At the rev-vdW-DF2 level, a two-dimensional (2D) nanosheet of moly disulfide (MoS2) (two monolayers stacked with a 180° twist, sulfur above molybdenum) shows an electron affinity of 4.46 eV. According to PBE+D3(BJ), TiSnS2Se2 (P3m1, trigonal) has a calculated band gap of 0.00 eV. At the PET-OMat-S (machine-learned potential) level, YAl2SiGe (P3m1, trigonal) (1/1 superlattice) shows a shear modulus (Hill average) of 40.46 GPa, a Young's modulus (Hill average) of 102.0 GPa, a highest zone-centre vibration of the computed cell of 356.2 cm⁻¹, a Poisson's ratio (Hill average) of 0.260, a longitudinal speed of sound in a polycrystal of 5.639 km/s and a transverse speed of sound in a polycrystal of 3.210 km/s. At the LDA level, a two-dimensional (2D) nanosheet of Cr2Se2Te (two monolayers stacked with a 180° twist, tellurium above chromium) shows a magnetic moment of 1.18 μB/atom. According to Tersoff (force field), zinc-blende SiGe (F-43m) (1 + 1 superlattice) has a volume of 21.3 Å³/atom. According to HSE06, a two-dimensional (2D) nanosheet of WSTe (bilayer, one layer rotated by 180°, S at the hollow site) (remark: doubtful) has an electron affinity of 2.93 eV. According to PBE+D3, a two-dimensional (2D) nanosheet of indium(II) sulfide (InS) (two monolayers in the same orientation, sulfur above sulfur) has a calculated band gap of 1.53 eV. At the LDA level, Mn3Fe3Sn2 (P-6m2) shows a density of states within about 0.4 eV of the Fermi level of 0.982 states/eV per atom, a spin polarisation near the Fermi level of 14.49 % and a largest spin moment on one atom of 1.879 μB. At the rev-vdW-DF2 level, a two-dimensional (2D) nanosheet of GeBi2Te4 (parallel bilayer, Te-on-Bi stacking) shows a binding energy of the two layers of 0.294 J/m². According to PET-OMat-S (machine-learned potential), Mg6SSe5 (Cm) has a shear modulus (Hill average) of 15.37 GPa, a Young's modulus (Hill average) of 41.47 GPa, a highest zone-centre vibration of the computed cell of 306.8 cm⁻¹, a Poisson's ratio (Hill average) of 0.349, a longitudinal speed of sound in a polycrystal of 4.691 km/s and a transverse speed of sound in a polycrystal of 2.258 km/s. At the BLYP level, La2MnCoSi2 (P-4m2, tetragonal) (remark: doubtful: it includes the strain energy of another functional's geometry) shows a formation energy of -0.41 eV/atom. At the LDA level, a sheet of MoSe2 (two layers, turned 180°, Se over Se) shows a binding energy of the two layers of 0.117 J/m². At the RPBE level, Ta2SnPbS4 (P-3m1, trigonal) (1/1 superlattice) shows a density of states within about 0.4 eV of the Fermi level of 0.299 states/eV per atom. According to PBEsol, Ti2Mo2CN3 (P3m1, trigonal) (remark: doubtful) has a density of states within about 0.4 eV of the Fermi level of 0.586 states/eV per atom, a spin polarisation near the Fermi level of -5.42 % and a largest spin moment on one atom of 0.361 μB. At the LDA (VWN) level, Pd (Fm-3m) shows a Drude plasma energy (mean over directions) of 7.497 eV and a resistivity times mean free path, ρλ (mean over directions) of 4.030 10⁻¹⁶ Ω m². Measurements on it find a plasma energy of 5.5 eV. According to PBEsol, CdHgSe2 (P3m1, trigonal) (1/1 superlattice) has a volume of 28.6 Å³/atom. According to PET-MAD-S 1.6 (machine-learned potential), Cd4S2TeSe (P-4m2, tetragonal) (2/2 superlattice) has a formation energy of -0.73 eV/atom. According to r²SCAN, TiMo2RuC2 (Imm2) has a volume of 12.1 Å³/atom. According to LDA, Zn4P2IBr (P3m1) (1 + 1 superlattice) has a formation energy of -0.41 eV/atom. According to GLLB-SC, Zn6SSe5 (Cm, monoclinic) has a hole mass (harmonic mean over directions) of 0.363 m_e. According to rev-vdW-DF2, a two-dimensional (2D) nanosheet of germanium carbide (GeC) (bilayer, parallel stacking, C above a hollow site) (remark: doubtful) has an ionization potential of 5.12 eV. At the HSE06@PBE level, a two-dimensional (2D) nanosheet of WSeTe (two monolayers stacked with a 180° twist, tellurium above selenium) (remark: doubtful) shows an electron affinity of 4.14 eV. According to HSEsol, a two-dimensional (2D) nanosheet of InScSTe2 has a calculated smallest direct gap of 1.704 eV. At the PBEsol level, Cs2CdPbBr6 (P4/mmm) (1 + 1 superlattice) shows an electron effective mass of 0.31 m_e. According to PBE, In6N2P2SbAs (P3m1) (2 + 2 superlattice) has a formation energy of 0.10 eV/atom. At the vdW-DF-C09 level, LaNi2Ge2 (I4/mmm, tetragonal) shows a formation energy of -0.69 eV/atom. At the AM05 level, hexagonal InGaO3 (P6_3/mmc, hexagonal) shows a calculated band gap of 1.52 eV. As measured, InGaO3 (β-Ga2O3 type, C2/m) has a band gap of 3.3 eV (approximate). According to LDA, a two-dimensional (2D) nanosheet of Hf2N2IBr (parallel bilayer, I-on-Br stacking) (remark: doubtful) has an electron affinity of 5.01 eV. According to AM05, HfZrSe2Te2 (Cm, monoclinic) (1/1 superlattice) has a density of states within about 0.4 eV of the Fermi level of 0.231 states/eV per atom. At the HSE06@PBE level, ferroelectric LiTaO3 (R3c) shows a calculated band gap of 5.59 eV. Experiment gives it a band gap of 4.71 eV (UV absorption edge). According to HSE06@PBE, a two-dimensional (2D) nanosheet of dibismuth tritelluride (Bi2Te3) has a calculated smallest direct gap of 1.812 eV. At the PET-MAD-S 1.6 (machine-learned potential) level, ZrMoN2 (P-6m2, hexagonal) shows a shear modulus (Hill average) of 145.2 GPa, a Young's modulus (Hill average) of 364.1 GPa, an elastic constant C11 of 439.3 GPa, an elastic constant C12 of 180.4 GPa, an elastic constant C13 of 121.0 GPa and an elastic constant C33 of 499.9 GPa.